DFT results

PET-OMat-S (machine-learned potential) gives the double perovskite LiLa₂RuO₆ (010) surface (8.7 Å slab) (remark: not the ground state) an E_surf of 1.06 J m-2.
r2SCAN gives a substitutional Sb dopant in a sheet of elemental phosphorus (+0.8% in-plane biaxial strain, 12.5% Sb doping) (remark: doubtful) an EA of 3.85 eV.
PBE+D3(BJ) gives a 2D form of α-stannous oxide (space group #129) (thickness 1 layer) an ionization potential (IP) of 5.41 eV. Experiment gives SnO (P4/nmm) an ionisation energy of 4.65 eV (film, p-type, measured in air, photoelectron spectroscopy in air).
PBE gives Ag (space group Fm-3m) a DOS near EF (about ±0.4 eV) of 0.290 states/eV per atom.
PBEsol gives monoclinic InGa₃P₂As₂ (space group #6) a GH of 41.08 GPa, an E_Hill of 103.5 GPa, a mixing enthalpy with respect to Pmn21 In₂PAs and Pmn21 Ga₂PAs of 12.36 meV atom⁻¹, a νH of 0.260, a theoretical Vickers hardness (Hv, empirical model) of 6.204 GPa and a polycrystalline longitudinal sound velocity of 5.074 km/s.
HSE06@PBE gives monoclinic W₃S₅Se (space group #8) a computed largest energy gap near the Fermi level of 1.336 eV and a computed electronic gap between occupied and empty levels of 1.336 eV.
PBEsol gives the neutral C self-interstitial in orthorhombic tungsten semicarbide (space group #60) (24 atoms/cell) a maximum change in position of a host atom of 0.150 Å.
Stillinger-Weber (force field) predicts that monoclinic ZnCd₂Hg₃S₃Te₃ (space group #8) has a volume per atom of 28.3 Å^3/atom.
PBEsol predicts that orthorhombic Ga₄AlBi₅ (space group #44) has a minimum optical phonon frequency ω_min at the Γ point (imaginary modes negative) of 30.74 1/cm.
LDA predicts that the rhombohedral TlNaF₂ (112̄0) surface (space group #166) (3.5 Å slab) has an E_surf of 0.33 J m-2.
HSE06@PBE gives CdI2-type MgBr2 (space group P-3m1) a computed band-gap energy of 5.55 eV. In the lab, it shows a band gap of 8.2 eV.
PBE+D3(BJ) predicts that a 2D form of Td-tungsten telluride (thickness 1 layer) has a work function of 4.35 eV. As measured, WTe2 (Pmn21) has a work function of 4.9 eV ((001) face, laser ARPES).
PBE predicts that Nb (space group Im-3m) has a polycrystalline longitudinal sound velocity of 4.971 km/s, a vt (polycrystal) of 1.831 km/s and a Debye temperature from elastic constants of 234.7 K. Experiment gives it a longitudinal speed of sound of 4.92 km/s (polycrystal, 293 K), a transverse speed of sound of 2.1 km/s (polycrystal, 293 K) and a Debye temperature of 276 K (bcc, calorimetric).
PBE gives a neutral N-site vacancy in theta-tantalum mononitride (space group #187) (36-atom supercell, N-rich conditions) an energy of formation of 4.73 eV.
LDA predicts that hexagonal ScRuGe (space group #189) has a DOS near EF (about ±0.2 eV) of 0.306 states/eV per atom.
PBE predicts that a neutral H interstitial in InCu7O4 (space group P2/m) (24-atom cell, from the pure elements) has an energy of formation of 0.69 eV.
PBE0 predicts that a neutral W-site vacancy in hexagonal tungsten(IV) selenide (space group #194) ((0001)-oriented, in-plane biaxial strain of -4.5%, supercell size 24 atoms) (remark: doubtful: the result may have an error that comes from the set-up or the analysis) has a computed electronic gap between occupied and empty levels of 0.000 eV.
HSE06@PBE predicts that the (111) surface of diamond cubic Si (space group Fd-3m) (12.6 Å film, hydrogen-capped) has an ionization potential (IP) of 5.10 eV.
PET-OMAD-S (machine-learned potential) gives a neutral Au-site vacancy in L12 PtAu₃ (32-atom supercell, Pt-rich conditions) an energy of formation of 0.99 eV.
r²SCAN+rVV10 gives HfTiSi2O8 (space group Imm2) (remark: doubtful: it includes the strain energy of another functional's geometry) a mixing enthalpy with respect to Immm TiSi₃O₈ and Immm Hf₃TiO₈ of 83.10 meV atom⁻¹.
PBE gives Re3MoSb2S4 (space group Pm) an enthalpy of formation of -0.25 eV atom⁻¹.
PBEsol predicts that CoPdNi (space group P3m1) has an elastic tensor component C12 of 154.4 GPa, an elastic tensor component C13 of 127.0 GPa, an elastic tensor component C33 of 387.4 GPa, an elastic tensor component C44 of 83.44 GPa, a largest on-site spin moment of 1.817 μ_B and a νH of 0.307.
PBE predicts that monoclinic ScGaTa₂O₈ (space group #8) (remark: doubtful: the cell and its end members may not have kept one structure) has a mixing enthalpy with respect to Cmc21 ScTaO₄ and Cmc21 GaTaO₄ of -13.23 meV atom⁻¹.
PBE gives a 2D form of orthorhombic germanium monoselenide (N = 3 layers) an ionization potential (IP) of 4.46 eV. Experiment gives GeSe (orthorhombic (GeS-type, Pnma)) an ionisation energy of 5.47 eV (photoemission).